Simulation summary

BiNbI8 (bismuth niobium iodide) (C2/m) by PBE+D3(BJ) (remark: doubtful: the gap is so narrow that the bands may be inverted) → hole mass (harmonic mean over directions) 0.597 m_e
Bi3TaO7 (bismuth tantalum oxide) (P-1) by PBE → mean electron mass 1.36 m_e
TaHfCN (R3m) by PBEsol → density of states within about 0.2 eV of the Fermi level 0.290 states/eV per atom, mean Fermi velocity 7.884 10⁵ m/s, Drude plasma energy (mean over directions) 7.035 eV, Drude plasma energy (in the basal plane) 7.633 eV, Drude plasma energy (along c) 5.655 eV, resistivity times mean free path, ρλ (mean over directions) 8.830 10⁻¹⁶ Ω m²
Ag2Ga2SSe3 (P3m1) by LDA → calculated band gap 0.00 eV
PbSiAs2 (R3m) by r2SCAN (remark: doubtful: it includes the strain energy of another functional's geometry) → energy of formation 0.03 eV/atom
Li4Mn3ZnO8 (C2/m) by PBE+U → volume 9.4 Å³/atom
TaSTe (R3m) by rev-vdW-DF2 → volume 23.4 Å³/atom
ZnSnN2 (zinc tin nitride) (R3m), lattice fixed to that of ZnGeN2 by r2SCAN (remark: without LO-TO splitting) → top optical phonon 753 cm-1
ZrSi2O6 (C222), +2% strain along [100], no Poisson relaxation by PBE → energy relative to the unstrained cell 2.979 meV/atom, uniaxial stress, positive in tension 3.053 GPa
Cd3AlGaSnO8 (Cm), -2% biaxial strain in the (010) plane by SCAN (remark: doubtful) → hole mass (harmonic mean over directions) 2.735 m_e
intermetallic TiNiAl2 (I4/mmm), under uniaxial strain of +4.5% in the [001] direction by MEAM (force field) (remark: doubtful: it relaxed to a cell whose proportions differ from the given one's by over 8%; without LO-TO splitting) → top optical phonon 387 cm-1
VPtTe4 (P-3m1) by PBEsol → energy of formation -0.33 eV/atom
GeSb2STe3, sheet, ΔL/L_0 = +3% along the in-plane direction orthogonal to a shortest lattice vector, other dimensions clamped by HSE03 → calculated smallest direct gap 0.485 eV
Ni4Pb2O9F2 (C2/m) by PBE+U → net moment 0.13 μB/atom
Ga3AlP4 (gallium aluminum phosphide) (Amm2) by GW (G0W0 from PBE) → calculated band gap 2.19 eV
CsCrTe2O6 (P6_3mc) by PBE+U → volume 19.1 Å³/atom
Zr3Ti2N5 (zirconium titanium nitride) (C2/m), +6.75% shear, axes [001] and [010] by revPBE → density of states within about 0.2 eV of the Fermi level 0.393 states/eV per atom
AlSb (aluminum antimonide) (P6_3/mmc) by PBE → density of states within about 0.2 eV of the Fermi level 0.366 states/eV per atom, mean Fermi velocity 8.469 10⁵ m/s
thortveitite-type In2Si2O7 by PET-OMat-S (machine-learned potential) → volume 12.4 Å³/atom; vs measured: volume 11.89 Å³/atom (300 K, diffraction)
Cu2PtNi (R3m) by MACE-MPA-0 (machine-learned potential) → shear modulus (Hill average) 69.66 GPa, Young's modulus (Hill average) 184.7 GPa, elastic constant C11 308.2 GPa, elastic constant C12 136.8 GPa, elastic constant C13 107.6 GPa, elastic constant C33 278.0 GPa
Cr2O3F (Amm2) by r2SCAN → net moment 0.83 μB/atom
MgCd2MnS4 (Pm) by r2SCAN → net moment 0.62 μB/atom
AlBNAs (P-6m2), lattice fixed to that of GaBNAs by PBE0@PBE → calculated smallest direct gap 1.605 eV
Sr2TiIrS6 (strontium titanium iridium sulfide) (I4/m) by LDA → density of states within about 0.2 eV of the Fermi level 0.446 states/eV per atom